First-principles data

DFT (r2SCAN) gives orthorhombic PbSc₂Te₃Se [Pnma] a bulk modulus K of 49 GPa.

DFT (r2SCAN) predicts that the (010) facet of triclinic Sr₄Ag₂HgCd₃V₆O₂₄ [P1] has a surface energy of 0.4 J/m².

PBE0 predicts that SrAcGaTiO6 [R3] (no spin) has a computed direct band gap of 5.71 eV and a density of 7.30 g/cc.

rev-vdW-DF2 gives orthorhombic lead telluride (PbTe) [Cmcm] an E_form of -0.3 eV per atom. Experimentally, PbTe (Fm-3m) has a formation enthalpy of -69.5 kJ/mol.

Boltzmann equation in r²SCAN+U predicts that tetragonal AgPb₂Mg₂V₃O₁₂ [I4₁/acd] (temperature: 300) has a r2SCAN+U average phonon linewidth-to-frequency ratio at 300 K of 5.1 % and a relative coherence contribution to the lattice thermal conductivity at 300 K (r2SCAN+U) of 59 %.

DFT (r2SCAN) predicts that the (100) facet of cubic MnAl₁₂ [Im3̄] has a WF of 4.0 eV.

r²SCAN+rVV10 predicts that Rb5PdO2Te [P4/mmm] has a density of 3.89 g/cc, a formation energy ΔE_cp relative to the most competing phases of 14 meV/atom and a cohesive energy of 2.97 eV per atom.

DFT (r2SCAN) predicts that tetragonal La₂BiHfO₄ [P4/mmm] has a minimum ħω_p over polarizations of 0.09 eV, a second-largest principal plasma energy ħω_p as a fraction of the largest of 1, a flat-surface absorptance averaged over the solar spectrum of 56 %, a light transmittance τ_v of a layer of thickness 10 nm under daylight illumination of 88 %, a −Re(ε)/Im(ε) at a wavelength of 633 nm of 0.00 and a R at 633 nm of 11 %.

HSEsol predicts that monoclinic Ir₂SiSb₂Te [P2₁] has a computed direct band gap of 1.38 eV, a computed band gap with SOC of 1.08 eV, a density of 10.73 g/cc and a formation energy ΔE_cp relative to the most competing phases of 86 meV/atom.

DFT (r2SCAN) predicts that orthorhombic Y₅Ge₆ [Cmmm] has a second-largest principal plasma energy ħω_p as a fraction of the largest of 0.53, a flat-surface absorptance averaged over the solar spectrum of 48 %, a light transmittance τ_v of a layer of thickness 200 nm under daylight illumination of 0.00 %, a −Re(ε)/Im(ε) at a wavelength of 555 nm of 0.00, a R at 555 nm of 45 % and a reflectance difference between polarizations at 555 nm of 5 points.

DFT (r2SCAN) gives B2 MgTl [Pm3̄m] a cell volume per atom of 24 Å³/atom. Experimentally, MgTl (Pm-3m) has a volume of 23.88 Å³/atom (diffraction).

hybrid DFT (HSE06) predicts that tetragonal copper magnesium tin selenide (Cu₂MgSnSe₄) [I4̄] has a computed band-gap energy of 1.0 eV.